DFT results

When InOF (Fddd) is calculated with PET-OMat-S (machine-learned potential), the volume is 13.2 Å³/atom. In the lab, it shows a volume of 12.48 Å³/atom (diffraction).
When a freestanding sheet of SnTiS₂Se₂ (-1% biaxial strain in its plane) is calculated with DFT (PBE), the work function is 5.68 eV.